Computed values

* alpha-KYbW₂O₈: r2SCAN+D3 calculated band gap 0.99 eV
* PbFe₁₂O₁₉ (space group P6₃/mmc): r2SCAN+rVV10, corrected for spin-orbit coupling formation energy -1.67 eV/atom
* B2 ScAl: HSE06 hybrid DFT lattice constant a 3.367 Å; vs experimental value: a = 3.45 Å (CsCl type, 298 K)
* gamma-Ge₃N₄: vdW-DF2 isotropic shear modulus 135 GPa, isotropic Young's modulus 319 GPa, isotropic Poisson's ratio 0.178, elastic constant C11 278 GPa, elastic constant C12 109 GPa, elastic constant C13 109 GPa; vs experimental value: shear modulus 141 GPa (γ, spinel, nanoindentation)
* KBO₂ (space group R-3c): vdW-DF2 formation energy -2.56 eV/atom; vs experimental value: formation enthalpy -981.6 kJ/mol (298.15 K)
* NaBO₂ (space group R-3c): B3LYP lattice constant a 11.908 Å, lattice constant c 6.592 Å; vs experimental value: a = 11.925, c = 6.439 Å (X-ray diffraction)
* α-BeCl₂: r2SCAN+D3 volume 21.9 Å³/atom; vs experimental value: volume 22.58 Å³/atom (diffraction)
* chalcopyrite CdSnP₂: DFT (PBEsol) volume 25.1 Å³/atom
* orthopyroxene-type MnGeO₃: r2SCAN+rVV10 volume 12.0 Å³/atom; vs experimental value: volume 12.07 Å³/atom (diffraction)
* YCu2 (space group Imma): SCAN bulk modulus 89 GPa
* LaCuOS (space group P4/nmm): r2SCANh volume 16.9 Å³/atom; vs experimental value: volume 17.00 Å³/atom (diffraction)
* YAu₂ (space group I4/mmm): r2SCAN meta-GGA formation energy -0.93 eV/atom; vs experimental value: formation enthalpy -253.8 kJ/mol (high-temperature direct synthesis calorimetry)